Si₄C₃Ge in Pmm2, No. 25, Al(Si) (next to 2 C), 1 in 16 by DFT (PBEsol) -> ΔE_sub -1.03 eV
Bi2O2Se in I4/mmm, Pb substituting for Bi, 10% Pb by DFT (PBEsol) (remark: doubtful: the moment doesn't fit the electron count, so bands are partly filled on this k-mesh) -> total spin magnetic moment of the cell 0.778 Bohr magnetons, maximum atom-resolved spin moment 0.072 Bohr magnetons
ThPt2Si2 in P4/nmm by r2SCAN meta-GGA -> a 4.276 Å, lattice parameter c 9.803 Å, mass per unit volume 12.57 g/cc, mean nearest-neighbor separation 2.610 Å, smallest interatomic separation 2.436 Å; vs lab value: a = 4.255, c = 9.784 Å (diffraction)
RuIr3Ni2Si3 in P3m1 by DFT-LDA -> density of states within about 0.4 eV of the Fermi energy 0.686 states/eV per atom
α-quartz silicon dioxide in P3₂21, No. 154, (0001) surface, 5.5 Å film by DFT-LDA (remark: doubtful: it includes the strain energy of another functional's geometry) -> surface energy γ 2.54 J m⁻²; vs lab value: SiO2 (quartz, P3121): mean surface energy = 0.78 J/m² (powder)
rock-salt ScN in Fm-3m, (001) surface, 13.5 Å film by DFT (PBE) -> vacuum work function 3.56 eV
Cu2InAlO4 in P-3m1 by DFT (PBEsol) (remark: without LO-TO splitting) -> top zone-centre optical mode 748 cm-1
wolframite-type scandium orthoniobate in P2/c, No. 13, Scᵢ⁰, 24-atom cell, from the pure elements by PET-OMat-S (machine-learned potential) -> E_f -0.38 eV
germanium monotelluride (GeTe), (11-20)-oriented film, about 13 Å thick, with Sn for the outermost Ge by rev-vdW-DF2 -> electron affinity (EA) 4.13 eV
NbMoSe2Te2 in P-6m2, neutral Te-on-Se antisite, 24-atom cell, from the pure elements by rev-vdW-DF2 -> E_f 0.69 eV
CsRbAgBiBr₆ in P4mm, No. 99 by r2SCAN meta-GGA (remark: doubtful) -> density of states within about 0.4 eV of the Fermi energy 0.095 states/eV per atom
Ti₃NiSi₄ in Pm, No. 6, Tiᵢ⁰, 32-atom cell by DFT-LDA (remark: doubtful: the average over energy may be far from the value at the Fermi level itself, and can even change the other way) -> density of states within about 0.4 eV of the Fermi energy 0.544 states/eV per atom
WMoSeTe₃ in P3m1, No. 156, Bi(Se), 1 in 4 by MACE-MPA-0 (machine-learned potential) (remark: doubtful: it includes the strain energy of another functional's geometry) -> ΔE_sub 2.03 eV
GeSi₃C₃Sn in P3m1, No. 156, (11-20) surface, 8.5 Å film by DFT (PBE) -> calculated direct band gap 0.214 eV
wurtzite magnesium telluride, (10-10) surface, 11.9 Å film by LAK -> calculated band gap 3.24 eV; vs lab value: bulk MgTe (β, wurtzite, P63mc): band gap = 3.49 eV (direct)
α-calcium pentafluoroaluminate in C2/c, No. 15, In(Al), 1 in 4 by DFT (PBE) (remark: doubtful) -> ΔE_sub 4.34 eV
Ba2LaNbO6 in C2/m, (010) surface, 12.3 Å film by PW91 -> IP 5.01 eV
Mg₄PBr₅ in P-62m, No. 189, (10-10) surface, 20.4 Å film by PBE+D3(BJ) -> electron affinity (EA) 3.35 eV
PtPdSi in F-43m, (110) surface, 10.1 Å film by DFT (PBE) -> density of states within about 0.2 eV of the Fermi energy 0.396 states/eV per atom
H₂MnO₂ in C2/m, No. 12, Cu(Mn), 1 in 6 by HSE06 hybrid DFT -> calculated gap between the highest occupied and lowest unoccupied levels 1.396 eV, total spin magnetic moment of the cell 4 Bohr magnetons, maximum atom-resolved spin moment 4.599 Bohr magnetons
cubic aluminium antimonide, (110) surface, 6.6 Å film by DFT-LDA -> surface energy γ 0.76 J m⁻²
scandium(III) oxide (Sc₂O₃) in R-3c, No. 167 by DFT (PBEsol) -> a 5.322 Å, lattice parameter c 14.15 Å
half-Heusler NiMnSb in F-43m, No. 216, V(Sb)⁰, 24-atom cell, from the pure elements by PET-OMat-S (machine-learned potential) -> E_f 3.69 eV
K₂Mg₂SbAs in Imma, No. 74 by DFT-LDA (remark: doubtful: it includes the strain energy of another functional's geometry) -> ΔE_f -0.67 eV per atom